Simulation summary

When Cs2BaCl2Br2 (space group I4/mmm, tetragonal) is calculated with DFT-LDA (remark: doubtful), the lowest zone-center optical phonon frequency (negative if imaginary) is -50.59 cm^-1.

We ran DFT-LDA on CaMgSbI (space group R-3m, rhombohedral) and found that its effective mass of electrons is 0.34 m0.

When BaPtZnIn (space group R3m, rhombohedral) (+0.75% uniaxial strain along [0001]) is calculated with GGA-PBEsol, the lowest zone-center optical phonon frequency (negative if imaginary) is 61.06 cm^-1.

We ran AM05 on BaSrCuAs2 (space group Cmc2_1, orthorhombic) and found that its atomic volume is 28 Å³/atom.

When fluorite calcium fluoride (-1.5% uniaxial strain along [111]) is calculated with GGA-PBEsol (remark: without LO-TO splitting), the maximum zone-center phonon frequency (no LO-TO splitting) is 325 cm^-1. In experiments on unstrained CaF2 (fluorite, Fm-3m), the highest zone-centre phonon is 323 cm⁻¹ (single crystal, 300 K, Raman spectroscopy).

We ran MACE-MPA-0 (machine-learned potential) on Y2CuAgC (space group P4/mmm, tetragonal) and found that its Voigt–Reuss–Hill shear modulus is 36.21 GPa, its Young's modulus (Voigt–Reuss–Hill average) is 93.66 GPa, its elastic constant C11 is 133.5 GPa, its elastic constant C12 is 41.07 GPa, its elastic constant C13 is 43.07 GPa and its elastic constant C33 is 160.6 GPa.

We ran r²SCAN on Mn3Co4Pb (space group I4/mmm, tetragonal) and found that its density of states N(E) averaged over approximately EF ± 0.2 eV is 0.919 states/eV per atom, its spin polarization around the Fermi energy is 25.02 % and its largest single-site spin moment (m_max) is 3.600 Bohr magnetons.

We ran GGA-PBEsol on Sc5AlN6 (space group P2/m, monoclinic) and found that its incompressibility is 217 GPa.